Simulation summary

tetragonal HfRu2Cu intermetallic in P4/mmm, #123, external pressure of 12 GPa; rMGGAC (remark: doubtful: the run may have ended in a false, metastable or unconverged electronic or spin state); electronic DOS in a window of about ±0.2 eV centered on the Fermi energy: 0.967 states/eV per atom; average v_F: 3.858 10⁵ m/s
Ruddlesden-Popper Sr2SnO4 in I4/mmm, #139; MACE-MPA-0+D3(BJ) (machine-learned potential); mean atomic volume: 15.0 Å^3/atom
K4Te3Se in Pm; GGA-PBEsol; lowest ω_opt(Γ) (< 0 if imaginary): 21.79 cm⁻¹; E_onset (α = 10 μm⁻¹): 1.538 eV; R at 589 nm: 33.72 %; n(589 nm): 2.628; extinction coefficient at 589 nm: 1.642; n(193 nm): 1.457
Li6PSe5Cl in F-43m; r2SCAN meta-GGA; mean atomic volume: 23.8 Å^3/atom
L12 FePd3 in Pm-3m, #221; PBEsol+SOC; magnetization M: 1.07 μB per atom [measured: saturation moment per atom 1.09 μB (experimental moment per formula unit)]
orthorhombic VCrRh10 intermetallic in Imm2, #44; HSE06 hybrid DFT; electronic DOS in a window of about ±0.4 eV centered on the Fermi energy: 0.825 states/eV per atom
Mg2CdSn3O6 in Cm; MACE-MPA-0+D3(BJ) (machine-learned potential); lowest ω_opt(Γ) (< 0 if imaginary): 70.94 cm⁻¹
rhombohedral CeNF in R-3m, #166; HSE06 hybrid DFT; C13: 93.80 GPa; C33: 183.8 GPa; C44: 74.05 GPa; isotropic Poisson ratio (VRH): 0.294; isotropic aggregate V_P: 5.635 km/s; isotropic aggregate V_S: 3.041 km/s